According to PBEsol, SrPbGeSe4 (Ama2, No. 40) has an electron effective mass of 0.45 m_e.
At the HSEsol level, a neutral O vacancy defect (v(O)) (next to 1 Li and 1 Ru) in lithium barium ruthenium oxide (LiBa4Ru3O12) (Im-3m, No. 229) (supercell of 40 atoms) (remark: not the ground state; doubtful: the cells may be in different spin or electronic states, so their differences needn't come from the stated change) shows a net spin moment of the cell of 7.966 μB and a largest spin moment on one atom of 1.833 μB.
At the GAM level, an As atom occupying a P lattice site (As(P)) (next to 2 Ga and 2 In) in In3Ga5P2Sb6 (Pmm2, No. 25) (substitution level 1/4) shows a calculated gap between filled and empty levels of 0.029 eV.
At the r²SCAN+rVV10 level, indium gallium arsenide (InGa4As5) (I-4m2, No. 119) shows an electron effective mass of 0.04 m_e.
According to LDA, a Tl atom occupying a Cd lattice site (Tl(Cd)) (site 5 of 5) in Cd5ZnSe5Te (Pmm2, No. 25) (substitution level 1/10) (remark: doubtful: it includes the strain energy of another functional's geometry) has a substitution energy of 1.1 eV.
According to LDA, a (100) slab of NiCu5 intermetallic (C2/m, No. 12) (film thickness 11.3 Å) has a calculated band gap of 0.0 eV.
According to HSE06+D3(BJ), a sheet of VPtS2Se2 (C2/m) (2 layers) has a calculated band gap of 0.0 eV.
According to B3LYP, chalcopyrite MgSiAs2 (I-42d, No. 122) has a calculated widest gap near the Fermi level of 2.585 eV and a calculated gap between filled and empty levels of 2.585 eV. Experiment gives it a band gap of 1.83 eV.
At the r²SCAN level, a neutral Ga vacancy (next to 3 As and 1 Te) in Ga5As3Te3 (Pmm2) (66-atom cell, from the pure elements) shows a formation energy of 2.2 eV.
According to PBEsol, a Cd atom occupying a Pd lattice site (Cd(Pd)) in CsCl-type MnPd (substitution level 1/16) (remark: not the ground state) has a substitution energy of 1.0 eV.
At the HSE06 level, beta′-TiCu4 shows a density of states within about 0.4 eV of the Fermi level of 0.394 states/eV per atom.
At the PBEsol level, the (110) surface of Fe5CoNi4 (P4/mmm) (7.0 Å film) shows a density of states within about 0.2 eV of the Fermi level of 1.109 states/eV per atom, a spin polarisation near the Fermi level of -61.49 % and a largest spin moment on one atom of 2.969 μB.
According to HSE06+D3(BJ), the neutral F interstitial (F(i)) in Hf3S5Te (P31m, No. 157) (27-atom cell, chemical potentials of the pure elements) (remark: doubtful: it includes the strain energy of another functional's geometry) has a formation energy of -1.6 eV.
According to PBEsol, the (001) surface of SC16 GaAs (Pa-3) (3.5 Å film) has an ionization potential of 5.5 eV. Experimentally, GaAs (F-43m) has an ionisation energy of 5.4 eV ((001) face, c(2x8) reconstruction, corrected value, ultraviolet photoemission).
At the PET-OMat-S (machine-learned potential) level, a (100) slab of europium gold germanide (EuAu2Ge2) (I4/mmm, No. 139) (film thickness 8.8 Å) shows a surface energy of 0.7 J/m2.
According to LDA, a neutral As vacancy (site 2 of 4) in GaAl3As4 (R3m) (under -2% of biaxial strain in the (0001) plane ({111} on the underlying cubic axes), 32-atom cell) has a calculated gap between filled and empty levels of 0.000 eV.
According to HSE06, the (010) surface of Ag5F6 (C2/m) (4.9 Å film) (remark: doubtful: it includes the strain energy of another functional's geometry) has a surface energy of 0.5 J/m2.
At the r²SCAN+D3(BJ)-ATM+SOC level, a neutral Ru-on-Rh antisite defect (Ru(Rh)) in RuRh2Pt6 intermetallic (C2/m, No. 12) (36-atom cell, chemical potentials of the pure elements) (remark: doubtful: it includes the strain energy of another functional's geometry) shows a formation energy of 0.1 eV.
At the r²SCAN level, a (10-10) slab of IrNi intermetallic (R-3m, No. 166) (film thickness 5.3 Å) shows a surface energy of 2.6 J/m2.
According to HSE06, a Pb atom occupying a Tl lattice site (Pb(Tl)) in thallium bromide (TlBr) (P63/mmc, No. 194) (substitution level 1/18) has a calculated widest gap near the Fermi level of 2.429 eV and a calculated gap between filled and empty levels of 0.000 eV. Experiment gives undoped TlBr (Pm-3m) a band gap of 2.68 eV.
At the rev-vdW-DF2 level, Ca2Au2PSb (P3m1, No. 156) (remark: doubtful) shows a density of states within about 0.4 eV of the Fermi level of 0.280 states/eV per atom.
According to r²SCAN+D3(BJ)-ATM, Ga5As4Sb (I-4, No. 82) has an electron effective mass of 0.04 m_e.
At the r²SCAN level, Ba2Cd2SeS3O16 (P1) shows a volume of 14 Å³/atom.
At the r²SCAN level, a neutral Cd vacancy defect (v(Cd)) (site 5 of 8) in Cd8S3Se5 (P3m1, No. 156) (48-atom cell, chemical potentials of the pure elements) shows a formation energy of 4.0 eV.